{"formula": "Y2AsSe", "sg": "Pmmn", "xc": "PBEsol", "calculated band gap [eV]": 0.00}
{"formula": "ZrPd2O6", "sg": "P-31m", "case": "+1% uniaxial strain along [1-100]", "xc": "HSE06", "calculated band gap [eV]": 2.70}
{"formula": "LaLuY2O6", "sg": "Pm", "case": "+1% uniaxial strain along [100], other dimensions held", "xc": "HSE06", "calculated band gap [eV]": 5.42}
{"formula": "LiAu", "sg": "P4/nmm, #129", "case": "4 + 4 superlattice", "xc": "HSE06", "calculated band gap [eV]": 0.00}
{"formula": "ordered HgS₀.₅Se₀.₂₅Te₀.₂₅", "sg": "C2/m, #12", "xc": "HSE06", "calculated band gap [eV]": 0.00}
{"formula": "BaLaCd₂Sn₂", "sg": "P3̄m1, #164", "case": "on the lattice of BaLaAu2Sn2", "xc": "PBEsol", "calculated band gap [eV]": 0.00}
{"formula": "ordered Sn₀.₁₂₅Ge₀.₁₂₅Si₀.₇₅", "sg": "P4̄2m, #111", "xc": "LDA", "calculated band gap [eV]": 0.00}
{"formula": "Ag3AsO4", "sg": "P-43n", "xc": "mBEEF", "calculated band gap [eV]": 0.24, "experimental value": "band gap 1.55 eV (powder, diffuse reflectance)"}